First-principles data

Task: estimate the rSCAN result for TiTaC2 [R-3m].
Answer: cell volume per atom 10.6 A^3/atom

Q: What does DFT (r2SCAN) give for hexagonal ThSi [P6_3/mmc] ([0001] axis strained uniaxially by -3%)?
A: The cell volume per atom is 33.2 A^3/atom.
Experimentally, unstrained ThSi (Pnma) has a volume of 24.08 Å³/atom (diffraction).

Task: estimate the EAM (force field) result for FePt2Ni5 [P4/mmm] (+0.75% biaxial strain in the (001) plane).
Answer: cell volume per atom 11.6 A^3/atom

Q: What does r²SCAN+rVV10 give for orthorhombic Mo3WTe8 [Imm2] (under 3 GPa pressure)?
A: The cell volume per atom is 24.2 A^3/atom.

Q: What does GFN1-xTB (tight binding) give for GaAl2PAs2 [P3m1] (at 0.5 GPa)?
A: The cell volume per atom is 22.0 A^3/atom.

Task: estimate the DFT (PBEsol) result for Mg3PAs [Cmme] (+2.4% uniaxial strain along [001]).
Answer: cell volume per atom 22.6 A^3/atom

Task: estimate the DFT (PBEsol) result for RuNiGe2 [Pmn21] (-1% biaxial strain in the (010) plane).
Answer: cell volume per atom 13.8 A^3/atom

Task: estimate the DFT (PBEsol) result for trigonal GeSi2 [P-3m1] (+2.4% biaxial strain parallel to (0001)).
Answer: cell volume per atom 21.6 A^3/atom

Task: estimate the DFT (PBE) result for cubic SrZrO3 [Pm-3m].
Answer: cell volume per atom 14.5 A^3/atom
Experiment gives SrZrO3 (Pnma) a volume of 13.79 Å³/atom (diffraction).

Q: What does GFN1-xTB (tight binding) give for tetragonal In2PAs [P-4m2] (+3% biaxial strain parallel to (001))?
A: The cell volume per atom is 27.7 A^3/atom.

Task: estimate the DFT (PBE) result for orthorhombic PdPtSi2 [Pmc2_1].
Answer: cell volume per atom 15.2 A^3/atom

Q: What does MACE-MPA-0 (machine-learned potential) give for monoclinic ZrCu [Cm] (-0.75% biaxial strain parallel to (001))?
A: The cell volume per atom is 17.7 A^3/atom.

Task: estimate the DFT (PBE) result for tetragonal BaTiO3 [P4mm].
Answer: cell volume per atom 13.4 A^3/atom
Measurements on it find a volume of 12.85 Å³/atom (diffraction).

Q: What does DFT (PBEsol) give for monoclinic GaSc5YN7 [Cm] (+2.4% biaxial strain parallel to (001))?
A: The cell volume per atom is 11.8 A^3/atom.

Q: What does DFT (PBE) give for cubic TiSnO3 [Pm-3m]?
A: The cell volume per atom is 12.3 A^3/atom.

Task: estimate the vdW-DF2 result for orthorhombic ZrCoH3 [Cmcm] (ferromagnetic configuration) (remark: doubtful).
Answer: cell volume per atom 8.5 A^3/atom

Task: estimate the SevenNet-0 (machine-learned potential) result for LiCuSi [P-62m].
Answer: cell volume per atom 13.8 A^3/atom

Task: estimate the PW91 result for hexagonal CuPd2Sb [P-6m2].
Answer: cell volume per atom 18.9 A^3/atom

Q: What does MS2 give for trigonal BiCuNF [P3m1]?
A: The cell volume per atom is 16.5 A^3/atom.

Q: What does PET-OMat-S+D3(BJ) (machine-learned potential) give for hexagonal Gd2O3 [P6/mmm]?
A: The cell volume per atom is 19.5 A^3/atom.
Experimentally, Gd2O3 (Ia-3) has a volume of 15.70 Å³/atom (diffraction).

Task: estimate the PET-OMAD-S+D3(BJ) (machine-learned potential) result for monoclinic ScYSi2O7 [C2] (+2% biaxial strain parallel to (010)).
Answer: cell volume per atom 12.1 A^3/atom

Q: What does PET-OMat-S (machine-learned potential) give for monoclinic Ni4Pt3IrSi8 [Pm]?
A: The cell volume per atom is 13.7 A^3/atom.

Task: estimate the GFN1-xTB (tight binding) result for CuAu-ordered InGaP2 [P-4m2] (+1% biaxial strain in the (001) plane).
Answer: cell volume per atom 24.3 A^3/atom

Task: estimate the DFT (PBE) result for LiCuS [P42/mmc].
Answer: cell volume per atom 14.6 A^3/atom

Task: estimate the DFT (LDA) result for LuFeTe3 [Pm-3m] (remark: doubtful).
Answer: cell volume per atom 24.7 A^3/atom

Q: What does PET-OMat-S (machine-learned potential) give for Ge2SiC [P3m1] (at 4 GPa)?
A: The cell volume per atom is 17.4 A^3/atom.

Task: estimate the DFT (LDA) result for tetragonal SnPbO3 [P4mm].
Answer: cell volume per atom 13.3 A^3/atom
As measured, SnPbO3 (Fd-3m) has a volume of 15.39 Å³/atom (diffraction).

Q: What does DFT (PBE) give for rhombohedral SnPbSeTe [R3m]?
A: The cell volume per atom is 32.0 A^3/atom.

Q: What does DFT (PBEsol) give for cubic NiHfSi [F-43m] (-0.75% biaxial strain parallel to (001))?
A: The cell volume per atom is 15.6 A^3/atom.

Task: estimate the PET-OMat-S (machine-learned potential) result for HfWO5 [Pm].
Answer: cell volume per atom 14.3 A^3/atom

Q: What does DFT (PBEsol) give for hexagonal Cu5W [P6_322]?
A: The cell volume per atom is 12.2 A^3/atom.

Task: estimate the DFT (PBEsol) result for monoclinic Ga4SnSe7 [Pc] ([001] axis strained uniaxially by -0.5%).
Answer: cell volume per atom 26.1 A^3/atom
When unstrained Ga4SnSe7 (Pc) is measured, the volume is 26.25 Å³/atom (293 K, diffraction).